Computed values

| Formula | Symmetry | System | experiment | Functional | Remark | Result |
|---|---|---|---|---|---|---|
| Ru5Ir intermetallic | P-62m | - | - | DFT-r2SCAN | - | energy of formation 0.0 eV/atom |
| hexagonal InGaO3 | P6_3/mmc | under 3 GPa | - | DFT-HSE06 | - | lowest optical phonon at the zone centre (negative if imaginary) 87.64 cm⁻¹ |
| vanadium ruthenium silicide (VRuSi) | P6_3/mmc | - | - | DFT-HSE06 | - | energy of formation -0.6 eV/atom |
| lanthanum zinc hafnium oxide (La2ZnHfO6) | R-3 | - | - | DFT-HSE06 | - | computed smallest direct gap 6.096 eV; hole mass (harmonic mean over directions) 0.962 m_e |
| As4O5 | P2_1/m | - | - | HSE06+D3(BJ) | doubtful: this method may have relaxed the cell to another structure than the given one | computed band gap 3.2 eV |
| Hf2ZrS3Se3 | P3m1 | under 1 GPa | - | HSE06+D3 | - | change in volume -4.004 % |
| rubidium vanadium manganese fluoride (Rb2VMnF6) | Fm-3m | - | - | SevenNet-0 (machine-learned potential) | - | lowest optical phonon at the zone centre (negative if imaginary) 73.19 cm⁻¹ |
| In5AlP4Sb2 | P3m1 | under uniaxial strain of +1.5% in the [1-100] direction, other dimensions fixed | - | DFT-r2SCAN | - | energy relative to the unstrained cell 1.686 meV/atom; uniaxial stress, positive in tension 1.387 GPa |
| Ca3STe2 | P-3m1 | - | - | PET-OMat-S (machine-learned potential) | - | volume 29 Å³/atom |
| In2Ga3As2Sb3 | R3m | - | - | AM05 | doubtful: it includes the strain energy of another functional's geometry | energy of formation -0.1 eV/atom |
| MgCdPt2In2 intermetallic | P-4m2 | - | - | r2SCAN+SOC | - | computed band gap 0.0 eV |
| YTiPt4Al2 intermetallic | P-6m2 | - | - | SCAN | - | density of states within about 0.2 eV of the Fermi level 0.621 states/eV per atom |
| Sc2O2S | P-3m1 | lattice fixed to that of Sc2O2Se | - | DFT-HSE06 | - | computed band gap 2.9 eV |
| W2CrSe4Te2 | P3m1 | uniaxial strain ε = -3.6% along [0001] | - | r2SCAN+rVV10 | not the ground state; doubtful | lattice constant a 3.353 Å; lattice constant c 20.02 Å; density 8.441 g/cm³; mean distance to the nearest neighbour 2.554 Å; shortest distance from Se to its first shell of neighbours 2.538 Å; longest distance from Se to its first shell of neighbours 2.539 Å |
| potassium rubidium scandium telluride (KRb2Sc3Te6) | Cm | - | - | AK13 | - | hole mass (harmonic mean over directions) 0.495 m_e |
| vacancy-ordered double perovskite Rb2TiBr6 | - | - | - | PET-OMAD-S (machine-learned potential) | - | volume 31 Å³/atom |
| Cd5Zn | P-6m2 | on the lattice of Mg5Zn | - | LAK | - | density of states within about 0.2 eV of the Fermi level 0.325 states/eV per atom |
| YCuZnAl2 intermetallic | I4mm | - | - | MACE-MPA-0 (machine-learned potential) | - | lowest optical phonon at the zone centre (negative if imaginary) 105.2 cm⁻¹ |
| sodium potassium fluoride (NaK2F3) | I4/mmm | - | - | DFT-r2SCAN | - | computed band gap 6.7 eV |
| BaAlGaSiSe6 | P1 | - | - | DFT (LDA) | - | volume 25 Å³/atom |
| Heusler TaNi2Al | - | - | band gap = 0 eV (Heusler, a metal, no gap) | HISS | - | computed band gap 0.0 eV |
| zirconium telluride (ZrTe) | P4/nmm | - | ZrTe (P-6m2): volume = 23.68 Å³/atom (diffraction) | SevenNet-l3i5 (machine-learned potential) | - | volume 27 Å³/atom |
| TiTaCd2 intermetallic | P4/mmm | - | - | r2SCAN+rVV10 | - | density of states within about 0.2 eV of the Fermi level 0.631 states/eV per atom; mean Fermi velocity 4.798 10⁵ m/s; spin polarisation near the Fermi level 1.28 %; largest spin moment on one atom 1.095 μB |
| Zr3S2Te4 | P3m1 | - | - | r2SCAN+rVV10 | without LO-TO splitting | top optical phonon 289 cm-1 |